First-principles data

tetragonal SnHfO4 in I41/amd | mBJ | computed minimum direct band gap: 4.337 eV
rhombohedral Ge5Si3 in R3m | HSEsol | computed minimum direct band gap: 1.354 eV
tetragonal K2TeBr4I2 in I4/m, +3% biaxial strain in the (001) plane, other dimensions held | TPSSh | computed minimum direct band gap: 2.792 eV
MgZnTe2 in Pmc21 | HSE06 | computed minimum direct band gap: 2.563 eV
monoclinic TiPbAg2S2Se2 in C2 | HSE06 (remark: doubtful: it relaxed to a cell whose proportions differ from the given one's by over 8%) | computed minimum direct band gap: 2.086 eV
rhombohedral SnAg2GeBr6 in R3, -4.5% uniaxial strain along [0001], other dimensions held | HSE06 | computed minimum direct band gap: 3.509 eV | energy difference ΔE with respect to the unstrained lattice: 2.597 meV/atom | applied uniaxial stress (σ > 0 for tension): -0.563 GPa
α-Bi2SeO5, +1.6% biaxial strain in the (100) plane, other dimensions held | RS-DDH | computed minimum direct band gap: 4.707 eV
rock salt calcium oxide, +0.8% biaxial strain in the (111) plane | HSE06 | computed minimum direct band gap: 5.658 eV [experiment: unstrained CaO (Fm-3m): smallest direct gap 7.08 eV (assigned to Γ though others put the least direct gap at X, at an unstated temperature)]
tetragonal BaFr2Cl4 in I4/mmm, on the lattice of Fr2PbCl4 | r²SCAN+SOC | computed minimum direct band gap: 5.142 eV
B-type yttrium oxide, +2.25% shear strain between [100] and [010] | HSE06 | computed minimum direct band gap: 5.814 eV [experiment: unstrained Y2O3 (Ia-3): band gap 5.6 eV (approximate value)]
trigonal WAlScO6 in P-31c | PBEsol | computed minimum direct band gap: 2.859 eV
orthorhombic HgZnCaF6 in Imm2 | r²SCAN+D4 | computed minimum direct band gap: 3.342 eV
orthorhombic Sn2HfGeO8 in Cmmm | r2SCAN | computed minimum direct band gap: 2.539 eV
hexagonal YTeF in P-6m2 | HLE16 | computed minimum direct band gap: 1.282 eV
trigonal AlGaAs2 in P3m1, +1.5% biaxial strain in the (0001) plane | PBEsol | computed minimum direct band gap: 0.526 eV
tetragonal AlGa2InSb4 in I-4 | TASK | computed minimum direct band gap: 1.164 eV
monoclinic InCd2CuSe4 in Cm, +2% biaxial strain in the (010) plane, other dimensions held | SOGGA11-X | computed minimum direct band gap: 2.330 eV [experiment: unstrained InCd2CuSe4 (alloy, F-43m): band gap 1.05 eV]
hexagonal NaRbS in P-6m2 | MS2 | computed minimum direct band gap: 2.363 eV
rhombohedral AuScS2 in R3m | HSE06 | computed minimum direct band gap: 2.305 eV
orthorhombic silica (SiO2) in Pbca | HSE06 | computed minimum direct band gap: 8.018 eV [experiment: SiO2 (P42/mnm): optical gap 8.75 eV (single crystal, 290 K, optical absorption threshold)]
trigonal Zn2Mg2SSe3 in P3m1, +1% uniaxial strain along [11-20] | B1WC | computed minimum direct band gap: 2.533 eV
In4AlP3As2 in R3m | HSE06 | computed minimum direct band gap: 1.146 eV
rhombohedral potassium hexafluorobromate (KBrF6) in R-3 | RS-DDH | computed minimum direct band gap: 7.074 eV
kesterite ZnCu2GeTe4, +1% biaxial strain in the (110) plane, other dimensions held | HSE06 | computed minimum direct band gap: 0.795 eV | energy difference ΔE with respect to the unstrained lattice: 2.033 meV/atom | average in-plane stress (tensile positive): 1.161 GPa